According to r2SCAN, the (11$\bar{2}$0) facet of trigonal CoOsBaO$_{6}$ in P312, No. 149 (t$_{film}$ = 7.6 Å) has a net magnetic moment of 0.33 μB per atom.

According to LDA, the (100) facet of tetragonal uranium dibismuthide in P4/nmm, No. 129 (t$_{film}$ = 8.8 Å) (remark: not the ground state) has a net magnetic moment of 0.72 μB per atom.

At the r2SCAN level, the (11-20) surface of BaIr in R-3m (8.7 Å film) shows a net magnetic moment of 0.25 μB per atom.

At the optPBE-vdW level, Ni4Al in Imma shows a net magnetic moment of 0.09 μB per atom.

At the HSE06 level, the (010) facet of monoclinic RhFeS$_{4}$ in P2$_{1}$/c, No. 14 (t$_{film}$ = 11.0 Å) shows a net magnetic moment of 0.17 μB per atom.

At the vdW-DF level, the (311) surface of L12 MnNi3 in Pm-3m (5.3 Å film) shows a net magnetic moment of 1.36 μB per atom.

At the PBEsol level, the (0001) facet of trigonal Pd$_{2}$PtFe$_{9}$ in P$\bar{3}$m1, No. 164 (t$_{film}$ = 12.7 Å) shows a net magnetic moment of 2.12 μB per atom.

At the HSE06 level, the (001) facet of orthorhombic NbTaTi$_{2}$O$_{8}$ in Immm, No. 71 (t$_{film}$ = 10.1 Å) shows a net magnetic moment of 0.12 μB per atom.

According to r2SCAN, the (010) surface of Rb2NaMnO4 in P21/m (11.9 Å film) has a net magnetic moment of 0.25 μB per atom.

At the HSE06 level, the (010) facet of orthorhombic Al$_{2}$Mn in Fddd, No. 70 (t$_{film}$ = 5.9 Å) shows a net magnetic moment of 1.01 μB per atom.

According to HSE12, the (010) facet of monoclinic Ru$_{2}$Ag$_{3}$LiO$_{6}$ in C2/m, No. 12 (t$_{film}$ = 4.4 Å) has a net magnetic moment of 0.17 μB per atom.

At the LDA level, the (100) facet of orthorhombic PtCo$_{2}$ in Pnma, No. 62 (t$_{film}$ = 7.7 Å) shows a net magnetic moment of 1.31 μB per atom.

At the WC level, L10 PtCo in P4/mmm, No. 123 shows a net magnetic moment of 1.11 μB per atom. Measurements on it find a net moment of 1.2 μB/atom.

At the PBEsol level, the (100) surface of UCoP2 in P4/nmm (7.3 Å film) shows a net magnetic moment of 0.33 μB per atom.

At the HISS level, a (010) film of MnFe3Co (about 8 Å thick (on the ordered crystal's own axes), with Pd for the outermost Mn) shows a net magnetic moment of 2.60 μB per atom.

At the WC level, tetragonal Ga$_{4}$Mn$_{5}$V in P4/mmm, No. 123 (remark: doubtful) shows a net magnetic moment of 0.85 μB per atom.

According to HSE06, monoclinic SnVS$_{4}$ in P2$_{1}$/c, No. 14 has a net magnetic moment of 0.23 μB per atom.

According to r²SCAN+rVV10, L21 GaCo$_{2}$Fe has a net magnetic moment of 1.28 μB per atom. When GaCo2Fe (Fm-3m) is measured, the saturation moment per atom is 1.29 μB.

At the LDA level, trigonal NiCo$_{2}$Ru$_{3}$ in P3m1, No. 156 shows a net magnetic moment of 0.57 μB per atom.

According to r2SCAN, a (0001) surface slab of Fe$_{2}$Ru$_{2}$V$_{3}$ (roughly 12 angstroms thick, using the ordered phase's crystallographic axes, outermost iron atoms replaced by cobalt) (remark: doubtful) has a net magnetic moment of 0.13 μB per atom.

According to r²SCAN+rVV10, the (100) facet of tetragonal CrBa$_{2}$O$_{3}$F in P4/nmm, No. 129 (t$_{film}$ = 7.9 Å) has a net magnetic moment of 0.43 μB per atom.

According to r2SCAN, the (100) facet of monoclinic Co$_{2}$Fe$_{8}$Si in C2/m, No. 12 (t$_{film}$ = 20.6 Å) has a net magnetic moment of 2.17 μB per atom.

At the r2SCAN level, a (10-10) film of KCoCl3 (about 12 Å thick (on the ordered crystal's own axes), with Cs for the outermost K) shows a net magnetic moment of 0.60 μB per atom.

According to r2SCAN, the (110) facet of cubic MnCr$_{2}$V in F$\bar{4}$3m, No. 216 (t$_{film}$ = 8.0 Å) (remark: doubtful: the run may have ended in a false, metastable or unconverged electronic or spin state) has a net magnetic moment of 1.11 μB per atom.